Ga$_4$HgSb$_4$Te (R3m), -2% uniaxial strain parallel to [11$\bar{2}$0]; PBEsol; volume: 29 Å³/atom
SnCuIn (F$\bar{4}$3m); PBEsol; volume: 21 Å³/atom
InFrO$_2$ (I$\bar{4}$2d), +2% uniaxial strain parallel to [100]; SCAN+rVV10; volume: 21 Å³/atom
Al$_3$NiPtRh (P3m1), (0001) plane strained biaxially by -4.5%; MACE-MPA-0 (machine-learned potential); volume: 13 Å³/atom
SnCu$_2$BeTe$_4$ (I$\bar{4}$); PBEsol; volume: 26 Å³/atom
epsilon-FeSi (P2$_1$3); HSE06; volume: 11 Å³/atom
GaAl3As4 (P-43m), +3% biaxial strain in the (001) plane; r2SCAN; volume: 24 Å³/atom
YHBrI (P6$_3$mc); rVV10; volume: 25 Å³/atom
Sn$_3$PdSr$_2$ (Cm); HSE06; volume: 28 Å³/atom
In$_2$Rh (Fm$\bar{3}$m); LDA; volume: 20 Å³/atom
ordered In$_{0.8}$Al$_{0.2}$As (Imm2); PBEsol; volume: 27 Å³/atom
PtMn (P4/mmm), -0.8% uniaxial strain along [001]; r²SCAN+rVV10; volume: 15 Å³/atom [experiment: unstrained PtMn (P4/mmm): volume 14.66 Å³/atom (diffraction)]
ordered Sc$_2$Hf$_{0.5}$Ti$_{0.5}$In$_3$ (I4/mmm); r2SCAN; volume: 22 Å³/atom
hcp Al; PET-MAD-S 1.6 (machine-learned potential); volume: 16 Å³/atom [experiment: Al (Fm-3m): volume 16.60 Å³/atom (diffraction)]
In$_2$RhCoO$_8$ (P$\bar{1}$); PBEsol (remark: doubtful); volume: 11 Å³/atom
Ir2ZnAl (Fm-3m); LDA; volume: 13 Å³/atom
YLi$_3$As$_2$ (P$\bar{3}$m1); WC; volume: 17 Å³/atom
MoHfSi$_2$C$_4$ (P3m1), (0001) plane strained biaxially by -1%; r²SCAN+SOC; volume: 12 Å³/atom
ferroelectric NaNO$_2$; Hartree-Fock; volume: 14 Å³/atom [experiment: volume 13.92 Å³/atom (diffraction)]
Hg2IrCu3 (R-3m); r²SCAN+rVV10; volume: 15 Å³/atom
AlCo$_3$Mn$_2$ (Cmmm), (100) plane strained biaxially by +1.5%; r²SCAN+rVV10; volume: 12 Å³/atom
Al$_2$Mg$_2$S$_3$Te$_2$ (P$\bar{3}$m1), (0001) plane strained biaxially by -0.8%; r²SCAN+D3(BJ); volume: 24 Å³/atom
antiperovskite Sr3SnO (Pm-3m), -0.8% uniaxial strain along [001]; SCAN; volume: 27 Å³/atom
SnHgAgCuSe$_2$Te$_2$ (C2), (010) plane strained biaxially by +1.6%; r2SCAN; volume: 29 Å³/atom